First-principles data

Formula	Space group	System	lab value	Method	Remark	Result
tetragonal AlCr<sub>2</sub>Mn<sub>3</sub>	P4/mmm	-	-	MS2	-	density of states within about 0.2 eV of the Fermi energy 0.419 states/eV per atom
rhombohedral Al<sub>2</sub>B<sub>3</sub>N<sub>3</sub>Sb<sub>2</sub>	R3m	-	-	vdW-DF2	-	density of states within about 0.2 eV of the Fermi energy 0.234 states/eV per atom
cubic F<sub>6</sub>HfNb	Fm-3m	biaxially strained by +0.5% in the (111) plane	-	r2SCAN-L	-	density of states within about 0.2 eV of the Fermi energy 1.387 states/eV per atom
W2RuCo5	Amm2	+3% uniaxial strain along [010], other dimensions held	-	DFT (LDA)	-	density of states within about 0.2 eV of the Fermi energy 0.903 states/eV per atom; ΔE vs. the undeformed cell 17.31 meV/atom; σ (uniaxial, tension positive) 15.14 GPa
cubic AuBiSn	F-43m	-	-	r2SCAN+rVV10	-	density of states within about 0.2 eV of the Fermi energy 0.356 states/eV per atom; average Fermi velocity 7.052 10⁵ m/s; energy per atom referenced to the I4mm structure -67.93 meV/atom
orthorhombic ordered HfRuSi<sub>0.5</sub>Ge<sub>1.5</sub>	Amm2	using the Hf<sub>2</sub>Ni<sub>2</sub>SiGe<sub>3</sub> cell parameters	-	HSE12s+SOC	-	density of states within about 0.2 eV of the Fermi energy 0.421 states/eV per atom
TaPd3	Pmmn	on the lattice of TaNi3	-	DFT-r2SCAN	-	density of states within about 0.2 eV of the Fermi energy 0.394 states/eV per atom; G<sub>H</sub> 187.2 GPa; Hill Young's modulus E<sub>H</sub> 511.8 GPa; Poisson's ratio from the Hill-averaged bulk and shear moduli 0.367; polycrystalline P-wave velocity 7.171 km/s; shear sound speed (polycrystalline) 3.287 km/s
cubic Fe<sub>6</sub>PdPt	Fm-3m	uniaxially strained by +0.5% along [001]	-	PBEsol+SOC	-	density of states within about 0.2 eV of the Fermi energy 1.074 states/eV per atom; maximum site-projected spin moment 2.611 Bohr magnetons; largest orbital moment magnitude on any atom 0.072 Bohr magnetons
tetragonal FeHf<sub>3</sub>	P4/mmm	-	-	LDA+SOC	-	density of states within about 0.2 eV of the Fermi energy 1.234 states/eV per atom; maximum site-projected spin moment 0.289 Bohr magnetons; largest orbital moment magnitude on any atom 0.009 Bohr magnetons
monoclinic NbPt<sub>2</sub>Se<sub>3</sub>Te<sub>3</sub>	Cm	under 4 GPa pressure	-	HSE12s+SOC	doubtful: the average over energy may be far from the value at the Fermi level itself, and can even change the other way	density of states within about 0.2 eV of the Fermi energy 0.414 states/eV per atom
cubic BiCrO<sub>3</sub>	Pm-3m	using the TiBiO<sub>3</sub> cell parameters	unstrained BiCrO3 (C2/c): ordered moment = 2.55 μB (for Cr, by neutron diffraction)	DFT-r2SCAN	-	density of states within about 0.2 eV of the Fermi energy 0.065 states/eV per atom; spin polarization near E<sub>F</sub> 87.01 %; maximum site-projected spin moment 2.495 Bohr magnetons
tetragonal Co<sub>2</sub>Ni<sub>5</sub>Sn	I4/mmm	-	-	SCAN+rVV10	doubtful: the run may have ended in a false, metastable or unconverged electronic or spin state	density of states within about 0.2 eV of the Fermi energy 0.798 states/eV per atom; spin polarization near E<sub>F</sub> -56.49 %; maximum site-projected spin moment 2.014 Bohr magnetons
tetragonal Al<sub>4</sub>NbRu<sub>5</sub>	P4/mmm	-	-	MS-B86bl	-	density of states within about 0.2 eV of the Fermi energy 0.600 states/eV per atom
orthorhombic Ag<sub>5</sub>Cu	Cmmm	biaxially strained by -1.5% in the (001) plane	-	DFT (LDA)	doubtful: the k-mesh, or the interpolation on it, may be too coarse	density of states within about 0.2 eV of the Fermi energy 0.280 states/eV per atom
6R-tantalum(IV) selenide	R3m	-	-	optB86b-vdW	-	density of states within about 0.2 eV of the Fermi energy 0.636 states/eV per atom
Sc3Pt2In	P4/mmm	-	-	revTPSS	-	density of states within about 0.2 eV of the Fermi energy 0.677 states/eV per atom